| formula | space group | functional | result | observed |
|---|---|---|---|---|
| zinc-blende ZnS | F-43m | revPBE | lattice parameter a 5.493 Å | a = 5.41 Å (cubic, 300 K) |
| spinel-type K2Hg(CN)4 | - | LAK | lattice parameter a 12.749 Å | a = 12.79 Å (H1_1 (spinel type), diffraction) |
| Ca4LaO(BO3)3 | Cm | PBE0 | lattice parameter a 8.154 Å; lattice constant b 16.072 Å; c-axis length 3.632 Å; angle between the a and c axes 101.46 degrees | a = 8.166, b = 16.076, c = 3.631 Å (295 K, powder XRD, on the paper's own axes) |
| rutile IrO2 | - | r2SCAN+D4 | lattice parameter a 4.477 Å; c-axis length 3.159 Å | a = 4.49, c = 3.14 Å (rutile) |
| NdN | Fm-3m | GGA-PBEsol | lattice parameter a 5.107 Å | a = 5.14 Å (NaCl type, structure type probable) |
| tetragonal BaC2 | I4/mmm | revTPSS | lattice parameter a 4.368 Å; c-axis length 7.244 Å | a = 4.39, c = 7.05 Å |
| HoMnO3 | P63cm | revTPSS | lattice parameter a 6.079 Å; c-axis length 11.457 Å | a = 6.134, c = 11.41 Å (hexagonal, LuMnO3 type, prepared at 1400 °C, air-quenched) |
| AsSeI | P2_1/c | r2SCAN-L | lattice parameter a 9.232 Å; lattice constant b 4.245 Å; c-axis length 13.446 Å; angle between the a and c axes 131.74 degrees | - |